Simulation summary

formula, symmetry, case, method, volume per atom [A^3/atom], expt.
W3Fe20C6, "Fm-3m, No. 225", -, PBE, 10.0, -
TlGaSe2, I222, -, PBE, 27.6, TlGaSe2 (I4/mcm): volume = 26.01 Å³/atom (diffraction)
WSe3, P4/ncc, -1.5% biaxial strain in the (001) plane, r²SCAN+D3(BJ), 28.2, -
InGaN2, "P3m1, No. 156", -, PBE+D4, 13.7, -
Co2AgCu, R3m, -1% biaxial strain in the (0001) plane, PBEsol, 12.2, -
La2PbSnO6, I4/m, -, MACE-MPA-0 (machine-learned potential), 15.8, -
δ1-molybdenum mononitride, -, -, rSCAN, 10.1, MoN (P63mc): volume = 10.01 Å³/atom (diffraction)
NbRuIrCo, "Pmmm, No. 47", -, RPBE, 14.3, -